Computed values

2H-WSSe, sheet, 2 layers thick / HSE06 hybrid DFT / calculated E_g^dir 1.565 eV; vs lab value: WSSe (alloy, P63/mmc): optical gap = 1.77 eV (1 layer, micro-photoluminescence peak)
HfSr2SiO6 (space group Fm-3m) / HSE06@PBE / calculated E_g^dir 6.201 eV
ZrSiC2 (space group P63mc), (10-10) surface plane, 5.9 Å thin film / DFT (PBE) / calculated E_g^dir 0.881 eV
B1 AlN, (110) surface plane, 21.5 Å thin film / DFT-LDA / calculated E_g^dir 1.423 eV; vs lab value: AlN (F-43m): smallest direct gap = 5.93 eV (film, spectroscopic ellipsometry)